crystal, space group, system, theory, volume [Å³ per atom], measured
α-Cr2O3, -, -, MACE-MPA-0 (machine-learned potential), 10.3, "volume = 9.64 Å³/atom (298 K, diffraction)"
ordered Cd0.5Zn0.5O, P3m1, under biaxial strain of +1% in the (0001) plane, MACE-MPA-0 (machine-learned potential), 14.7, -
CuNi3, I4/mmm, at 6 gigapascals, PBEsol, 10.3, -
AgInTe2, R-3m, -, PBEsol, 26.0, AgInTe2 (I-42d): volume = 33.02 Å³/atom (diffraction)
Eu3Ge2Si3, P-62c, -, PBE+U, 25.2, -
ordered Hf0.5Zr0.5NbO4, Pm, under uniaxial strain of -1.5% in the [001] direction, MACE-MPA-0 (machine-learned potential), 11.4, -
rutile GeO2, P4_2/mnm, under biaxial strain of +0.75% in the (110) plane, MACE-MPA-0 (machine-learned potential), 9.9, unstrained GeO2 (P42/mnm): volume = 9.21 Å³/atom (diffraction)
NbO2, I4_1/amd, -, LDA, 11.4, NbO2 (I41/a): volume = 11.72 Å³/atom (diffraction)
ScNbSi2, Pmn21, -, PET-MAD-S 1.6 (machine-learned potential), 16.4, -
hcp Ru, -, at 12 gigapascals, GFN1-xTB (tight binding), 13.4, Ru (P63/mmc) at ambient pressure: volume = 13.57 Å³/atom (diffraction)
T′-La2CuO4, I4/mmm, -, MACE-MPA-0 (machine-learned potential), 14.7, La2CuO4 (Cmce): volume = 13.63 Å³/atom (diffraction)
LaTe3, Cmcm, -, PBE+D3(BJ), 31.1, -
α-CsSnI3, Pm-3m, under uniaxial strain of +1.2% in the [111] direction, PBEsol, 46.8, "unstrained CsSnI3 (Pnma): volume = 43.59 Å³/atom (300 K, diffraction)"
rhombohedral FeF3, R-3c, +1.5% biaxial strain in the (0001) plane, PET-OMat-S (machine-learned potential), 14.0, unstrained FeF3 (R-3c): volume = 12.98 Å³/atom (diffraction)
BaPbHf2O6, Pmm2, -, PBE, 14.7, -
TaNi2, I4/mmm, at 10 GPa, PBEsol, 12.3, TaNi2 (I4/mmm) at ambient pressure: volume = 13.23 Å³/atom (diffraction)
β-Sn, -, at 3 gigapascals, GFN1-xTB (tight binding), 21.7, Sn (I41/amd) at ambient pressure: volume = 27.05 Å³/atom (diffraction)
BaAl4, I4/mmm, under uniaxial strain of -0.75% in the [001] direction, r2SCAN, 23.5, -
diamond-cubic Ge, -, at 1.5 gigapascals, r²SCAN+rVV10, 22.3, Ge (Fd-3m) at ambient pressure: volume = 22.63 Å³/atom (diffraction)
Sr4PtO6, R-3c, under uniaxial strain of -2% in the [1-100] direction, PBEsol, 14.5, unstrained Sr4PtO6 (R-3c): volume = 14.81 Å³/atom (diffraction)
Mo, Im-3m, at 12 gigapascals, PBE, 15.2, Mo (Im-3m) at ambient pressure: volume = 15.59 Å³/atom (diffraction)
ordered Ta0.5Nb0.5As0.5P0.5, Imm2, under uniaxial strain of +0.8% in the [010] direction, PET-OMat-S (machine-learned potential), 16.9, -
Co3Ni, P2/m, +1.5% uniaxial strain along [001], EAM (force field), 11.3, -
RbLuF4, R-3m, -, PET-MAD-S 1.6 (machine-learned potential), 16.3, -